Computed values

DFT-PBEsol predicts that monoclinic Ag2CuSiSSe3 in Cm (in the unit cell of Ag2CdSiSSe3) (remark: without LO-TO splitting) has a maximum zone-center phonon frequency (no LO-TO splitting) of 405 1/cm.
PET-OMAD-S (machine-learned potential) predicts that cubic Cu3AsS4 in P-43m (biaxially strained by +2.4% in the (001) plane, cell otherwise fixed) (remark: without LO-TO splitting) has a maximum zone-center phonon frequency (no LO-TO splitting) of 294 1/cm.
DD-RSH-CAM predicts that trigonal ordered ZnS0.25Se0.75 in P3m1 (under an applied pressure of 4.5 GPa) has a calculated minimum vertical band gap of 3.328 eV.
EAM (force field) predicts that Cu (+5.4% shear, axes [001] and [110]) has a strain-induced change in total energy of 9.479 meV per atom and a τ of 4.697 GPa.
DFT-PBEsol gives Li3ClI2 in Imm2 a volume of 27.4 Å³/atom.
rMS-RPBEl gives rhombohedral LiLuC2O6 in R-3 (uniaxial [0001] strain of +0.8%) a volume of 11.2 Å³/atom.
DFT-PBEsol gives 2H delafossite CuGaO2 (remark: without LO-TO splitting) a maximum zone-center phonon frequency (no LO-TO splitting) of 750 1/cm. Experiment gives CuGaO2 (rhombohedral delafossite, R-3m) a highest zone-centre phonon of 729 cm⁻¹ (Raman spectroscopy).
DFT-r2SCAN predicts that rhombohedral MgScCoNi3 in R3m has a calculated bandgap energy of 0.00 eV.
DFT-PBEsol predicts that tetragonal CaAl2Te4 in P4/nbm ((001) plane strained biaxially by -1%) has a calculated bandgap energy of 1.15 eV.
DFT-r2SCAN predicts that orthorhombic ordered Sc0.75In0.25N in Pmmm has a formation enthalpy of -1.62 eV per atom.
DFT-HSE06 predicts that monoclinic CdSnSiO5 in C2/c (remark: without LO-TO splitting) has a maximum zone-center phonon frequency (no LO-TO splitting) of 968 1/cm.
r2SCAN+D3(BJ)-ATM gives In6N3PAs2 in P31m (at 2 GPa) an average DOS within approximately ±0.4 eV of the Fermi level of 0.123 states/eV per atom.